Computed values

optB86b-vdW gives tin sesquiselenide (P-3m1) an atomic volume of 26.2 Å³ per atom.

r2SCAN gives CaZr2Ir2 (I4/mmm) an atomic volume of 22.4 Å³ per atom.

r2SCAN+rVV10 gives CuAu-type NiPt an atomic volume of 13.0 Å³ per atom.

r2SCAN+rVV10 gives RbBaTaS4 (Pnma) an atomic volume of 29.2 Å³ per atom.

r2SCAN predicts that Mg2ZnAl3 (R-3m) has an atomic volume of 17.9 Å³ per atom.

r2SCAN+rVV10 predicts that RbAg3Te2 (C2/m) has an atomic volume of 28.1 Å³ per atom. Experiment gives RbAg3Te2 (C2/m) a volume of 28.47 Å³/atom (diffraction).

r2SCAN+rVV10 gives SrHfGeO5 (C2/c) an atomic volume of 13.8 Å³ per atom.

r2SCAN+rVV10 predicts that Y2BeO4 (Pnma) has an atomic volume of 12.9 Å³ per atom. Measurements on it find a volume of 12.98 Å³/atom (diffraction).

B3LYP gives NaNbO3 (R-3c) an atomic volume of 12.0 Å³ per atom. When NaNbO3 (Pbcm) is measured, the volume is 11.88 Å³/atom (diffraction).

r2SCAN gives Bi4Ta2O11 (P-1) an atomic volume of 14.6 Å³ per atom.

r2SCAN predicts that L21 Fe2CrAl has an atomic volume of 12.1 Å³ per atom.

r2SCAN+rVV10 gives AgCuZnSnTe4 (I-4) an atomic volume of 29.9 Å³ per atom.

r2SCAN gives monoclinic zirconium(IV) oxide (P2_1/c) an atomic volume of 11.8 Å³ per atom. Experiment gives it a volume of 11.88 Å³/atom (diffraction).

PBEsol predicts that CsTlPb (Cm) has an atomic volume of 42.6 Å³ per atom.

r2SCAN+rVV10 gives NaSn3Se4 (Cmmm) an atomic volume of 25.5 Å³ per atom.

r2SCAN predicts that Fe3CoAl4 (I4/mmm) has an atomic volume of 12.2 Å³ per atom.